DFT results

Q: What does MACE-MPA-0 (machine-learned potential) give for TiZrSr2O6 (space group Amm2, No. 38) (remark: without LO-TO splitting)?
A: The ω_max(Γ) is 770 1/cm.

Q: What does GGA-PBE give for MgCd (space group P-6m2, No. 187) (with the lattice vectors of CdZn)?
A: The bulk modulus is 76 GPa.

Q: What does DFT-LDA give for Ge3SiS8 (space group R-3m, No. 166)?
A: The ΔH_f is -0.44 eV/atom.

Task: estimate the PBE+D3(BJ) result for NbAlP2Cl2 (space group P2/m, No. 10).
Answer: volume per atom 19.0 Å^3/atom

Task: estimate the GGA-PBE result for β-quartz GeO2 (space group P6222, No. 180).
Answer: theoretical band-gap energy 2.58 eV
Experiment gives GeO2 (rutile, P42/mnm) a band gap of 4.68 eV (10 K, optical absorption).

Task: estimate the PBE+U result for Li2EuTa2O7 (space group I4/mmm).
Answer: theoretical E_CBM − E_VBM over the mesh k-points only (may exceed the true E_g, taken as 0 if below 0.1 eV) 0.34 eV

Q: What does r2SCAN meta-GGA give for AlGaNSb (space group Pmm2, No. 25)?
A: The volume per atom is 18.5 Å^3/atom.

Task: estimate the r2SCAN meta-GGA result for tetragonal VCeO4 (space group I41/amd, No. 141).
Answer: maximum atom-resolved spin moment 0.806 μ_B

Q: What does WC give for CoRu5 (space group P-3m1, No. 164)?
A: The volume per atom is 13.0 Å^3/atom.

Task: estimate the r2SCAN+rVV10 result for RePdS4 (space group P2/m, No. 10) (with the lattice vectors of PtReS4).
Answer: theoretical band-gap energy 0.00 eV

Q: What does SevenNet-l3i5 (machine-learned potential) give for Al5ZrC6 (space group C2/m, No. 12) ([010]–[001] shear strain: +1.5%)?
A: The ΔE vs. the undeformed cell is 0.572 meV/atom and the shear component of the stress tensor is 1.149 GPa.

Task: estimate the GGA-PBE result for CoMnCa2O6 (space group P4/mmm, No. 123) (remark: doubtful: it includes the strain energy of another functional's geometry).
Answer: ΔH_f -2.04 eV/atom

Task: estimate the r2SCAN+D3(BJ) result for Sb4S3Se3 (space group Pm) (-0.5% uniaxial strain along [010]).
Answer: theoretical minimum direct band gap 1.233 eV
When Sb4S3Se3 (alloy, Pnma) is measured, the band gap is 1.33 eV (nanostructure, optical absorption).

Q: What does r2SCAN meta-GGA give for a 2D sheet of SnTaS3Se (-1% in-plane biaxial strain)?
A: The electronic DOS in a window of about ±0.2 eV centered on the Fermi energy is 0.399 states/eV per atom, the ΔE vs. the undeformed cell is 1.667 meV/atom and the avg. in-plane σ_2D (tension > 0) is -0.735 N/m.

Task: estimate the MACE-MPA-0 (machine-learned potential) result for Nb3Hf (space group P2/m, No. 10).
Answer: bulk modulus 144 GPa

Task: estimate the GGA-PBEsol result for wurtzite MnO (nonmagnetic calculation).
Answer: electronic DOS in a window of about ±0.4 eV centered on the Fermi energy 0.809 states/eV per atom

Q: What does DFT-LDA give for hcp Y (space group P63/mmc) (+1.5% uniaxial strain along [11-20], other dimensions held) (remark: without LO-TO splitting)?
A: The ω_max(Γ) is 153 1/cm.

Q: What does GGA-PBE give for Cu13Fe4Si4 (space group F-43m, No. 216)?
A: The magnetization M is 0.30 Bohr magnetons per atom.

Q: What does GGA-PBE give for BiPbAu2Ca4 (space group R-3m, No. 166)?
A: The volume per atom is 27.5 Å^3/atom.

Q: What does DFT-LDA give for galena (PbS)?
A: The longitudinal sound speed in the polycrystalline material is 3.749 km s⁻¹, the speed of sound (shear waves, polycrystal) is 2.103 km s⁻¹ and the Debye temperature from elastic constants is 238.8 K.
In experiments on it, the longitudinal speed of sound is 3450 m/s (300 K, ultrasonic pulse-echo), the transverse speed of sound is 1910 m/s (NaCl type) and the Debye temperature is 229 K (rock salt, 300 K).

Q: What does CHGNet 0.3.0+D3(BJ) (machine-learned potential) give for Al2GaP2As (space group Imm2, No. 44)?
A: The lowest zone-centre optic mode frequency (negative when imaginary) is 83.54 1/cm.

Q: What does GGA-PBE give for Sn3Ge4Si5 (space group P3m1, No. 156) ((0001) biaxial strain, ε = -0.5%)?
A: The volume per atom is 25.1 Å^3/atom.

Task: estimate the DFT-LDA result for VCd2AsO7 (space group C2/m, No. 12) ([100]–[010] shear strain: +1.8%).
Answer: ΔE vs. the undeformed cell 0.634 meV/atom and shear component of the stress tensor 0.865 GPa

Q: What does MACE-MPA-0 (machine-learned potential) give for Sn3Pb4Te7 (space group C2/m, No. 12) ([100] axis strained uniaxially by +2%)?
A: The volume per atom is 34.7 Å^3/atom.

Task: estimate the AM05 result for Hf2Rh (space group I4/mcm).
Answer: electronic DOS in a window of about ±0.2 eV centered on the Fermi energy 1.181 states/eV per atom

Q: What does vdW-DF-cx give for TaZr2TiSi4 (space group Pmm2, No. 25)?
A: The electronic DOS in a window of about ±0.2 eV centered on the Fermi energy is 0.537 states/eV per atom.

Q: What does rev-vdW-DF2 give for Cd4Se3Te (space group P4/mmm)?
A: The volume per atom is 24.5 Å^3/atom.

Q: What does RPBE+SOC give for TiC (space group Fm-3m, No. 225) (with the lattice vectors of HfC)?
A: The electronic DOS in a window of about ±0.2 eV centered on the Fermi energy is 0.175 states/eV per atom and the average electron speed at the Fermi level is 5.300 10⁵ m/s.

Task: estimate the GGA-PBE result for Au8HfCaSb4 (space group C2/m, No. 12).
Answer: electronic DOS in a window of about ±0.4 eV centered on the Fermi energy 0.372 states/eV per atom

Task: estimate the GGA-PBE result for V (space group Im-3m).
Answer: C44 22.87 GPa, ν (Hill average) 0.411, longitudinal sound speed in the polycrystalline material 6.041 km s⁻¹, speed of sound (shear waves, polycrystal) 2.342 km s⁻¹ and Debye temperature from elastic constants 332.4 K
As measured, it has a C44 of 42.5 GPa (single crystal, 293 K, ultrasonic), a Poisson's ratio of 0.365 (isotropic), a longitudinal speed of sound of 6000 m/s (bcc), a transverse speed of sound of 2.756 km/s (bcc, polycrystal, powder-sintered, textured) and a Debye temperature of 380 K (calorimetric, low-temperature limit).

Q: What does GGA-PBEsol give for Ga5P2As3 (space group Cm)?
A: The volume per atom is 21.6 Å^3/atom.

Q: What does GGA-PBE give for VO2 (space group P3121, No. 152)?
A: The theoretical density is 2.454 g cm⁻³, the nearest-neighbor distance averaged over all atoms is 1.778 Å, the unit cell dimension a is 5.611 Å, the length of lattice vector c is 6.175 Å and the mean distance d_avg of the 4 nearest atoms from the V site is 1.779 Å.
In the lab, VO2 (monoclinic, P21/c) shows a density of 4.65 g/cm³ (X-ray density).